Computed values

compound, space group, system, method, remark, highest Γ-point phonon frequency [cm^-1], measured
GaB3N2P2, Imm2, -, PBE+D3(BJ), without LO-TO splitting, 1208, -
GaZn, "P-6m2, #187", in the unit cell of CdZn, PET-OMAD-S (machine-learned potential), doubtful: it relaxed to a cell whose proportions differ from the given one's by over 8%; without LO-TO splitting, 150, -
ScGa3O6, "P-3m1, #164", -, MACE-MPA-0 (machine-learned potential), without LO-TO splitting, 653, -
MgSnSi2O7, "C2, #5", -, PBE, without LO-TO splitting, 1109, -
LiCaGaP2, I-4m2, -, PET-OMat-S (machine-learned potential), without LO-TO splitting, 445, -
In2GaAlSb4, P-4m2, -, PET-OMat-S+D3(BJ) (machine-learned potential), without LO-TO splitting, 312, -
HfNb3S8, "I-42m, #121", -, GFN1-xTB (tight binding), without LO-TO splitting, 301, -
BiSbSe2Te, -, "sheet, +1.5% biaxial strain in its plane", PBEsol, without LO-TO splitting, 181, -
ScBiO3, "R32, #155", -, PBE, without LO-TO splitting, 553, -
HfO2, -, "2D slab, under an in-plane biaxial strain of +1.2%", PBE, without LO-TO splitting, 532, -
VMoC2, "R-3m, #166", -, PET-OMat-S (machine-learned potential), without LO-TO splitting, 673, -
Tl2CdGeTe4, "I-42m, #121", uniaxially strained by +1% along [001], PBEsol, without LO-TO splitting, 213, -
wurtzite AlAs, -, -, PBEsol, without LO-TO splitting, 357, "AlAs (zinc blende, F-43m): highest zone-centre phonon 363 cm⁻¹ (Raman)"
ordered PbGe0.5Sn0.5, "P3m1, #156", -, PET-MAD-S 1.6 (machine-learned potential), without LO-TO splitting, 202, -
wurtzite AlN, P63mc, on the lattice of GaN, PET-OMat-S+D3(BJ) (machine-learned potential), without LO-TO splitting, 644, "AlN (F-43m): highest zone-centre phonon 646 cm⁻¹ (film, infrared spectroscopic ellipsometry)"
MnFePt6, "P4/mmm, #123", -, MACE-MPA-0 (machine-learned potential), without LO-TO splitting, 210, -